Simulation summary

ScCaSe2 [P4/mmm, #123]
functional: DFT-PBEsol
C13: 17.68 GPa
C33: 168.5 GPa
C44: 32.24 GPa
ħω_p (directional average): 4.245 eV
bare in-plane plasma frequency ωp,ab: 4.273 eV
Drude plasma frequency for light polarized along c: 4.188 eV

Mg4KAs3 [P4/mmm, #123], cell parameters taken from KMg4Sb3
functional: M06-HF
computed band-gap energy: 5.1 eV

La2SbSe [C2/m, #12]
functional: HSE03
DOS within ~0.4 eV of EF: 0.369 states/eV per atom

PtRh2ScB [P4/mmm, #123]
functional: PET-OMat-S (machine-learned potential)
compression modulus: 195 GPa

CuAgF6 [R-3, #148], +2.4% equibiaxial strain in (11-20), other strain components zero
functional: DFT-r2SCAN
remark: without LO-TO splitting
highest Γ-point phonon frequency: 507 cm^-1

TiHfZnMgN4 [P2/m, #10]
functional: DFT (LDA)
remark: doubtful
electron effective mass m*: 0.49 m_e

Ag9Cu [P4/mmm]
functional: DFT-r2SCAN
remark: without LO-TO splitting
highest Γ-point phonon frequency: 185 cm^-1

ilmenite-type sodium manganese trichloride, (11-20) in-plane biaxial strain of -1.5%
functional: DFT-PBEsol
lowest zone-centre optic mode frequency (negative when imaginary): 79.97 cm^-1

Ni5InTe [P4/mmm]
functional: MACE-MPA-0 (machine-learned potential)
G_VRH: 48.14 GPa
Young's modulus (Voigt–Reuss–Hill average): 129.4 GPa
C11: 171.9 GPa
C12: 116.0 GPa
C13: 120.4 GPa
C33: 193.3 GPa

LiCaIrH6 [F-43m]
functional: DFT-HSE06
cell volume per atom: 10 A^3/atom

N2S3O2 [C2/c, #15], under 2 GPa
functional: r²SCAN+D3(BJ)
cell length a: 15.91 Å
cell length b: 4.373 Å
cell parameter along the c axis: 6.132 Å
ρ: 2.453 g/cm³
average distance from each atom to its closest neighbor: 1.513 Å
shortest S–X distance (X in the first shell): 1.470 Å
lab value: N2S3O2 (C2/c): a = 16.329, b = 4.518 Å (X-ray structure determination, on the paper's own axes)

Cu3Pd [P63/mmc, #194]
functional: LAK
DOS within ~0.2 eV of EF: 0.320 states/eV per atom

YbNi4Cd [F-43m], -1% biaxial strain in the (111) plane
functional: DFT-r2SCAN
remark: without LO-TO splitting
highest Γ-point phonon frequency: 312 cm^-1

Cu2Ti3 [I4/mmm, #139], under 8 GPa
functional: DFT-PBEsol
DOS within ~0.2 eV of EF: 0.986 states/eV per atom

LiRbGeF6 [P312, #149], shear strain of +1.2% between the [0001] and [1-100] directions
functional: DFT-PBEsol
static relative permittivity: 5

AlTi2ZrB [P4/mmm, #123]
functional: HSEsol
DOS within ~0.2 eV of EF: 0.435 states/eV per atom
G_VRH: 109.5 GPa
Young's modulus (Voigt–Reuss–Hill average): 261.5 GPa
C11: 333.5 GPa
C12: 54.92 GPa
C13: 38.84 GPa

BiLa3O3 [C2/m, #12]
functional: HISS
cell volume per atom: 22 A^3/atom

Hg2Li2PSb [R3m, #160]
functional: DFT-r2SCAN
cell length a: 4.536 Å
cell parameter along the c axis: 22.22 Å
ρ: 7.144 g/cm³
average distance from each atom to its closest neighbor: 2.681 Å
shortest Hg–X distance (X in the first shell): 2.617 Å
distance from mercury to the furthest atom in its first coordination sphere: 3.156 Å

Zn3BeS2Se2 [Amm2, #38]
functional: DFT-PBEsol
electron effective mass m*: 0.18 m_e

Pt3Hf2 [I4/mmm, #139]
functional: DFT-HSE06
lowest zone-centre optic mode frequency (negative when imaginary): 73.10 cm^-1

W3Mo [Immm, #71], (010) in-plane biaxial strain of -2%
functional: PET-OMat-S (machine-learned potential)
strain energy per atom: 21.35 meV per atom
average in-plane normal stress (+ tensile, − compressive): -10.98 GPa

MgCdO2 [Pmmn]
functional: TASK
computed lowest direct bandgap: 3.085 eV

Cs2NaTa3O9 [P-3m1]
functional: DFT-PBEsol
ΔHf: -2.5 eV atom⁻¹

ZnV2N [P63/mmc, #194]
functional: WC
DOS within ~0.2 eV of EF: 0.687 states/eV per atom